First-principles data

In the lab, MnPSe3 (R-3) shows a = 6.387, c = 19.996 Å (rhombohedral layered van der Waals, hexagonal setting, diffraction). When manganese selenophosphate (MnPSe3) (space group R-3) is calculated with HSEsol, the cell length a is 6.328 Å and the cell length c is 20.696 Å.
When InTe (space group Fm-3m) is calculated with r2SCAN+D3, the long-wavelength transverse optical (TO) phonon frequency is 88.1 cm^-1.